DFT results

We ran DFT (PBEsol) on Li substituting for Au in Au3Ag7Zn (space group P3) (1 in 9) (remark: doubtful) and found that its N(E) within ~0.4 eV of EF is 0.251 states/eV per atom.
We ran r2SCAN meta-GGA on Cd substituting for Ti (6-fold site) in Ti4Cu2O (space group Fd-3m) (1 in 16) and found that its N(E) within ~0.4 eV of EF is 0.671 states/eV per atom, its degree of spin polarisation around EF is -13.54 %, its net spin magnetisation per cell is 8.861 μB and its largest single-site spin moment (m_max) is 0.450 μB.
When a palladium substitutional on cobalt in Co₂Al₃Si (space group Fd3̄m) (sublattice concentration 1/8) is calculated with DFT (PBEsol), the N(E) within ~0.4 eV of EF is 0.381 states/eV per atom.
When a molybdenum substitutional on manganese in YMn₂Si₂ (space group I4/mmm) (sublattice concentration 1/10) is calculated with r2SCAN meta-GGA, the N(E) within ~0.4 eV of EF is 0.558 states/eV per atom, the degree of spin polarisation around EF is -13.80 %, the net spin magnetisation per cell is 21.55 μB and the largest single-site spin moment (m_max) is 2.837 μB.
We ran r²SCAN+SOC on a molybdenum substitutional on scandium (next to 5 As and 1 Te) in Sc₄As₃Te (space group Cmmm) (sublattice concentration 1/16) and found that its N(E) within ~0.4 eV of EF is 0.324 states/eV per atom.
When a tantalum substitutional on titanium in Zr₃Ti₃GeSi₂ (space group P31m) (sublattice concentration 1/9) is calculated with DFT (PBEsol), the N(E) within ~0.4 eV of EF is 0.686 states/eV per atom.
When neutral indium on the rhodium site in RhIn₂ (space group I4/mcm) (24-atom supercell) is calculated with DFT (PBEsol), the N(E) within ~0.4 eV of EF is 0.473 states/eV per atom.
When a tungsten substitutional on tantalum in TaS₂ (space group R3̄m) (sublattice concentration 1/8) is calculated with GAM, the N(E) within ~0.4 eV of EF is 0.467 states/eV per atom.
We ran HSE06 hybrid DFT on an iodine substitutional on tellurium (site 2 of 3) in Sc₃SiTe₂ (space group C2/m) (sublattice concentration 1/12) and found that its N(E) within ~0.4 eV of EF is 0.347 states/eV per atom.
When an iron substitutional on indium in Pd₃In (space group Pm3̄m) (sublattice concentration 1/8) is calculated with DFT (PBEsol), the N(E) within ~0.4 eV of EF is 0.761 states/eV per atom, the degree of spin polarisation around EF is -0.94 %, the net spin magnetisation per cell is 4.309 μB and the largest single-site spin moment (m_max) is 3.346 μB.
We ran vdW-DF2 on a neutral barium monovacancy in BaSrAl₄ (space group F4̄3m) (24-atom supercell) and found that its N(E) within ~0.4 eV of EF is 0.577 states/eV per atom.
We ran DFT-LDA on 211 MAX phase Ta₂AlC and found that its N(E) within ~0.4 eV of EF is 0.325 states/eV per atom.
We ran DFT (PBEsol) on a neutral O vacancy (next to 2 Hf and 1 Nb) in HfNbO4 (space group P-421m) (24-atom cell) and found that its N(E) within ~0.4 eV of EF is 0.422 states/eV per atom.
We ran rev-vdW-DF2+SOC on a cobalt substitutional on palladium (next to 2 Au and 10 Pd) in Pd₇Au (space group Fm3̄m) (doped with 14.3% cobalt) and found that its N(E) within ~0.4 eV of EF is 1.440 states/eV per atom, its largest single-site spin moment (m_max) is 2.109 μB and its magnitude of the largest atomic orbital magnetic moment is 0.141 μB.
We ran MS-PBEl on neutral titanium on the tantalum site in Ti₅TaIr₂ (space group P4̄m2) (32-atom supercell) and found that its N(E) within ~0.4 eV of EF is 1.158 states/eV per atom.
When Sr₂Fe₃O₃S₂ (space group Pbam) is calculated with DFT (PBEsol), the N(E) within ~0.4 eV of EF is 0.537 states/eV per atom, the degree of spin polarisation around EF is -42.15 % and the largest single-site spin moment (m_max) is 3.094 μB. As measured, it has an ordered moment of 3.6 μB (for Fe, 2 K, neutron powder diffraction).